Simulation summary

Golden-rule ionisation rates on PBE orbitals with energies corrected to HSE06 predicts that 3C-C (thickness 20 µm, doping 2e15 cm⁻³) has a holes' ionisation threshold of 7.74 eV. r2SCAN+rVV10 gives an orthorhombic CsCaAs(101) slab in #62 an ionization potential of 2.15 eV. PBE segregation energy in McLean's isotherm predicts that Ag_(1−x)Sn_x (x = 0.14%) with 25 nm crystallites and Σ5(310) grain boundaries has a solute left in the grains of 0.100 at%. r2SCAN+rVV10 predicts that a tetragonal La4Pb(100) slab in #87 has a work function of 2.74 eV. PET-MAD, on a structure that it relaxed and DFT didn't gives an orthorhombic Ir2In2B(100) slab in #71 an adsorption energy of H by a learned potential, which relaxed the structure of -0.10 eV, an adsorption energy of S by a learned potential, which relaxed the structure of -1.15 eV and an adsorption energy of H less that of S by a learned potential, which relaxed the structure of 1.05 eV. r²SCAN predicts that Ba5Ta2O10 in Pm has a density of 6.84 g/cm³ and a cohesive energy of 6.34 eV/atom. r2SCAN with spin-orbit coupling gives cubic ZrIrSb in #216 a band gap with spin-orbit coupling in r2SCAN of 1.51 eV. In experiments on it, the optical gap is 1.9 eV (diffuse reflectance). r2SCAN+rVV10 predicts that a beta-ZrNiH(010) slab in #63 (spin polarization neglected) has a surface energy of 1.93 J/m².